DFT results

## monoclinic Sn3GeSi2N8 [C2], uniaxial [010] strain of +0.8%
PET-OMAD-S (machine-learned potential) results
strain energy: 0.323 meV atom⁻¹
longitudinal stress in uniaxial tension (+) or compression (−): 1.008 GPa

## monoclinic Si6C5Ge [Cm]
GGA-PBEsol results
volume: 11.7 Å³ per atom

## orthorhombic Li5MnO4 [Aea2]
PBE+U results
total magnetic moment per atom: 0.40 μB/atom

## L11 NiCu [R-3m]
GGA-PBE results
average DOS within approximately ±0.2 eV of the Fermi level: 0.908 states/eV per atom
mean Fermi speed: 3.334 10⁵ m/s

## rhombohedral InAl3O6 [R3]
GW (G0W0 from PBE) results
computed lowest direct bandgap: 5.647 eV

## trigonal Co2NiPt3 [P-3m1]
PET-OMat-S (machine-learned potential) results
single-crystal elastic constant C11: 297.6 GPa
single-crystal elastic constant C12: 177.1 GPa
single-crystal elastic constant C13: 104.7 GPa
single-crystal elastic constant C33: 368.2 GPa
single-crystal elastic constant C44: 0.42 GPa

## tetragonal In4GaPAs4 [I-4m2]
GGA-PBEsol results
heat of formation: -0.21 eV atom⁻¹

## trigonal Sc2GaN3 [P-3m1], lattice fixed to that of Sc2InN3
GGA-PBE results
relative permittivity εr (electronic contribution, averaged over directions): 9.959

## orthorhombic PbSn3Ge4 [Amm2]
AM05 results
remark: doubtful: it includes the strain energy of another functional's geometry
heat of formation: 0.10 eV atom⁻¹

## monoclinic In2GaAlN4 [Pm], under +3.6% shear between [001] and [010]
GGA-PBE results
strain energy: 3.789 meV atom⁻¹
shear stress: 2.508 GPa

## Al2PAs [R3m], at 1 GPa
GGA-PBE results
a: 3.954 angstrom
lattice constant c: 19.38 angstrom
mass density: 3.034 g/cm³
⟨dNN⟩: 2.400 angstrom

## Ge2PbC3, two-dimensional crystal, +1.2% equibiaxial in-plane strain
GGA-PBEsol results
average DOS within approximately ±0.2 eV of the Fermi level: 0.165 states/eV per atom
strain energy: 3.949 meV atom⁻¹
average in-plane stress σ2D (+ tensile, − compressive): 4.156 N/m

## InAlPSb [R3m], -1% biaxial strain in the (0001) plane
LDA results
strain perpendicular to the (0001) plane: 0.625 %

## hexagonal KCaCO3F [P-6m2], -3.6% biaxial strain parallel to (0001), zero out-of-plane strain
GGA-PBEsol results
lowest zone-center optical phonon frequency (negative if imaginary): 126.0 cm^-1
relative permittivity εr (electronic contribution, averaged over directions): 2.530
isotropically averaged refractive index n(λ → ∞): 1.591
ne − no: -0.134

## Na2Te [P63/mmc]
GGA-PBE results
mass density: 3.383 g/cm³
⟨dNN⟩: 3.186 angstrom
a: 5.233 angstrom
lattice constant c: 7.186 angstrom
mean Te-site bond distance (CN = 3): 3.021 angstrom
experimental value: Na2Te (Fm-3m): density 2.9 g/cm³

## rhombohedral Co3PtGeSi3 [R3]
GGA-PBE results
mass density: 8.998 g/cm³
⟨dNN⟩: 2.382 angstrom
a: 6.463 angstrom
lattice constant c: 8.094 angstrom
mean Pt-site bond distance (CN = 13): 2.661 angstrom

## wurtzite aluminum arsenide
RPBE+D3 results
Voigt–Reuss–Hill shear modulus: 39.12 GPa
E_VRH: 99.21 GPa
single-crystal elastic constant C11: 128.1 GPa
single-crystal elastic constant C12: 48.95 GPa
single-crystal elastic constant C13: 33.63 GPa
experimental value: AlAs (F-43m): shear modulus 42.4 GPa, Young's modulus 116 GPa

## rock-salt TaC [Fm-3m]
LAK results
volume: 11.3 Å³ per atom
experimental value: volume 11.04 Å³/atom (diffraction)

## LiPbFe2F9 [C2/c]
PBE+U results
heat of formation: -2.75 eV atom⁻¹

## orthorhombic yttrium orthoaluminate [Imma], uniaxial [100] strain of -1.5%
r²SCAN results
a: 5.124 angstrom
b-axis length: 7.442 angstrom
lattice constant c: 5.255 angstrom
mass density: 5.433 g/cm³
⟨dNN⟩: 1.951 angstrom
shortest Al–neighbor distance in the first coordination shell: 1.869 angstrom
experimental value: unstrained YAlO3 (perovskite, Pnma): density 5.37 g/cm³ (single crystal)

## rhombohedral NiClI [R3m]
LDA results
volume: 21.9 Å³ per atom

## MgSnO2 [P-6m2]
MACE-MPA-0 (machine-learned potential) results
heat of formation: -1.63 eV atom⁻¹

## orthorhombic Ga2AlAs3 [Imm2], uniaxial [010] strain of -0.8%
HSE06@PBE results
computed band gap: 1.37 eV

## tetragonal Nd2NiO4 [I4/mmm]
HSEsol results
remark: not the ground state
largest local spin magnetic moment μ_spin: 2.890 μB
experimental value: Nd2NiO4 (low-temperature tetragonal (LTT) Ruddlesden-Popper, P42/ncm): ordered moment 3.2 μB (powder, for Nd, 1.5 K, earlier experiment)